1. VRh2 [Cmcm]: hybrid DFT (HSE06) theoretical band gap 0.00 eV
2. Be2Zn2S3Te [Amm2], P = 4 GPa: HISS theoretical band gap 2.86 eV
3. Y2H2SeS3 [Pm], under uniaxial strain of +1.5% in the [010] direction, other dimensions fixed: HSE06+D3(BJ) theoretical band gap 2.84 eV
4. B3P2Sb [Imm2], +3.6% [100] uniaxial strain: HLE16 theoretical band gap 1.09 eV
5. LaInTe2 [R3m], -2% [11-20] uniaxial strain: hybrid DFT (HSE06) theoretical band gap 0.83 eV
6. Hf2GeN [P63/mmc]: hybrid DFT (HSE06) theoretical band gap 0.00 eV
7. Ga4AlBN6 [R3]: hybrid DFT (HSE06) theoretical band gap 4.07 eV
8. Pd4Al3In5 [P-43m]: TPSS theoretical band gap 0.00 eV
9. Cd2OSe [Fdd2]: hybrid DFT (HSE06) theoretical band gap 0.83 eV
10. PbMg4Te2Se3 [Cm]: HSEsol+SOC theoretical band gap 2.24 eV
11. ZrS2 [R-3m], P = 1.5 GPa: r²SCAN+rVV10 theoretical band gap 0.85 eV; vs observed: ZrS2 (1T, P-3m1) at ambient pressure: band gap = 1.7 eV
12. Al4SiO8 [C2/m]: N12 theoretical band gap 5.01 eV; vs observed: Al4SiO8 (mullite, Pbam): band gap = 7.7 eV (single crystal, 2:1-mullite)
13. CdN6 [C2]: hybrid DFT (HSE06) theoretical band gap 3.37 eV
14. Zr2CO [R-3m], at 4 GPa: DFT (PBEsol) theoretical band gap 0.00 eV
15. InAl2Se3 [C2/m], cell parameters taken from InAl2Te3: r²SCAN+D3(BJ) theoretical band gap 1.47 eV
16. TaIrCu2 [I4/mmm]: vdW-DF theoretical band gap 0.00 eV